Computed values

## alpha-Hg, NM calculation
r²SCAN+D4 results
volume: 26 Å³ per atom
experiment: Hg (R-3m): volume = 23.35 Å³/atom (diffraction)

## BiRhTe (P213), temperature: 300, grain: 50
Boltzmann equation in PET-MAD (on a structure that the potential relaxed and DFT didn't) results
mean lattice thermal conductivity at 300 K by the Boltzmann equation in a learned potential: 10.20 W/(m K)
lattice thermal conductivity in its best direction at 300 K by the Boltzmann equation in a learned potential: 10.20 W/(m K)
lattice thermal conductivity in its worst direction at 300 K by the Boltzmann equation in a learned potential: 10.2 W/(m K)
ratio of the best direction's lattice thermal conductivity to the worst's at 300 K by the Boltzmann equation in a learned potential: 1.00
mean lattice thermal conductivity with one isotope of each element at 300 K by the Boltzmann equation in a learned potential: 10.30 W/(m K)
mean width of the phonons, as a share of their frequency, at 300 K by the Boltzmann equation in a learned potential: 0.4 %

## LiV2ReO9 (P4/n)
HSE06 results
net magnetic moment: 0.0 μB per atom

## SrCuGe (P63/mmc)
r2SCAN results
volume: 23 Å³ per atom

## ilmenite-type ZnGeO3 (R-3)
r2SCAN results
formation energy: -1.8 eV per atom

## CsCl3 (Pnma)
r²SCAN+rVV10 results
volume: 33 Å³ per atom

## NaAlSiO4 (Pc)
r²SCAN+rVV10 results
density: 2.56 g/cm³
energy above competing phases: 5 meV/atom
cohesive energy: 6.01 eV/atom
experiment: NaAlSiO4 (low carnegieite, triclinic): density = 2.51 g/cm³ (293 K)

## ScVC2 (P6_3/mmc)
r2SCAN results
density: 4.69 g/cm³
cohesive energy: 6.63 eV/atom
states at Fermi level: 0.32 per eV per atom

## Zr2BI2 (P-3m1)
PBEsol results
resistivity at 300 K: 38 μΩ cm

## WO3 (P31m)
r²SCAN, of the electrons alone, at long wavelengths results
refractive index: 2.178
birefringence: 0.161
experiment: WO3 (P21/c): refractive index = 2.5 (single crystal, 298 K, mean of principal indices, modified Chaulnes method), size of the birefringence = 0.42 (single crystal, 298 K, maximum birefringence, modified Chaulnes method)

## Cs2Zr3O7 (P-1)
r²SCAN+rVV10 results
net magnetic moment: 0.0 μB per atom

## BiHg2BeF7 (Pc)
HSE06 results
net magnetic moment: 0.0 μB per atom